DFT results

formula & space group & case & measured & method & remark & result \\
\hline
rock-salt MgSe & #225 & - & density 4.21 g/cm³ (rock salt), a = 5.462 Å (rock salt) & DFT-PBE & - & calculated density 4.105 g/cm^3; mean distance to the closest neighbouring atom 2.754 Å; lattice parameter a 5.508 Å; average Mg-site bond length (6 nearest neighbors) 2.754 Å \\
orthorhombic AlCo$_{2}$IrTi$_{2}$ & #38 & -0.75% equibiaxial strain in (100) & - & vdW-DF-cx & - & V/N 13.2 Å³/atom \\
rhombohedral InGaO$_{3}$ & #160 & - & - & DFT-PBEsol & - & minimum optical phonon frequency ω$_{min}$ at the Γ point (imaginary modes negative) 88.11 cm^-1 \\
trigonal ordered Ga$_{0.5}$Al$_{0.5}$N & #156 & - & - & DFT-PBEsol & - & lattice parameter a 3.147 Å; unit cell dimension c 15.28 Å; calculated density 4.743 g/cm^3; mean distance to the closest neighbouring atom 1.910 Å; distance from gallium to the closest atom in its first coordination shell 1.929 Å; first-shell Ga bond distance (max.) 1.962 Å \\
orthorhombic TiSiO$_{4}$ & #51 & - & - & TPSS & doubtful: it includes the strain energy of another functional's geometry & formation energy -2.91 eV/atom \\
MgZn2O3 & P3m1 & P3m1 order with 17% unlike pairs & - & PBE+D3 & - & formation energy -1.88 eV/atom \\
tetragonal Ta$_{2}$Zr & #139 & -1.5% [001] uniaxial strain & - & DFT-PBEsol & - & V/N 19.1 Å³/atom \\
rhombohedral Fe$_{17}$Sc$_{2}$C$_{3}$ & #166 & - & - & DFT-PBE & - & magnetization M 1.48 μB/atom \\
monoclinic ordered RuGe$_{0.5}$Si$_{0.5}$ & #4 & +1% equibiaxial strain in (001) & - & PET-OMat-S (machine-learned potential) & - & minimum optical phonon frequency ω$_{min}$ at the Γ point (imaginary modes negative) 119.6 cm^-1 \\
frohbergite (FeTe$_{2}$) & - & - & volume 21.44 Å³/atom (diffraction) & AM05 & - & V/N 20.3 Å³/atom \\
rhombohedral AlScO$_{3}$ & #167 & - & - & PBEsol0 & - & calculated minimum direct band gap 6.529 eV \\
trigonal Zn$_{2}$CdMg$_{3}$Se$_{6}$ & #156 & [1-100], [0001] shear strain component = +3.38% & - & DFT-PBE & without LO-TO splitting & maximum zone-center phonon frequency (no LO-TO splitting) 314 cm^-1 \\
tetragonal Cd$_{5}$S$_{2}$SeTe$_{2}$ & #119 & - & - & PBE+D3(BJ) & - & calculated minimum direct band gap 0.383 eV \\
monoclinic SbAlP$_{2}$ & #8 & - & - & DFT-PBEsol & - & V/N 24.0 Å³/atom \\
Ti4GaC2Bi & P-6m2 & +1.5% uniaxial strain along [0001] & - & DFT-PBEsol & - & DOS within ~0.2 eV of E$_{F}$ 0.484 states/eV per atom \\
trigonal VHfS$_{4}$ & #164 & - & - & DFT-PBE & doubtful: it includes the strain energy of another functional's geometry & formation energy -1.13 eV/atom \\
trigonal HfSi$_{3}$C$_{2}$Ge$_{2}$ & #156 & 4 GPa & - & SCAN & - & DOS within ~0.2 eV of E$_{F}$ 0.248 states/eV per atom \\
gamma-AlTi & - & - & - & SCAN & - & minimum optical phonon frequency ω$_{min}$ at the Γ point (imaginary modes negative) 241.9 cm^-1 \\
tetragonal NbAlO$_{4}$ & #115 & - & - & DFT (LDA) & - & formation energy -3.10 eV/atom \\
monoclinic AlScCu$_{2}$O$_{4}$ & #12 & +0.5% [010] uniaxial strain & - & DFT-PBEsol & - & ΔE vs. the undeformed cell 0.133 meV atom⁻¹; uniaxial stress (tension positive) 0.996 GPa \\
tetragonal Ti$_{2}$ZrHfO$_{8}$ & #115 & - & - & SevenNet-l3i5 (machine-learned potential) & - & V/N 10.8 Å³/atom \\
monoclinic IrRuSe$_{4}$ & #10 & - & - & DFT (LDA) & doubtful: it includes the strain energy of another functional's geometry & formation energy -0.16 eV/atom \\
Ru9Rh & P-6m2 & +1.2% biaxial strain in the (0001) plane & - & PET-OMat-S (machine-learned potential) & - & ΔE vs. the undeformed cell 7.306 meV atom⁻¹; mean in-plane stress σ$_{∥}$ (positive = tensile) 6.711 GPa \\
rhombohedral ScInAsCl & #160 & 4 GPa & - & rev-vdW-DF2 & - & lattice parameter a 3.841 Å; unit cell dimension c 24.13 Å; calculated density 4.365 g/cm^3; mean distance to the closest neighbouring atom 2.572 Å; distance from arsenic to the closest atom in its first coordination shell 2.583 Å; first-shell As bond distance (max.) 2.583 Å \\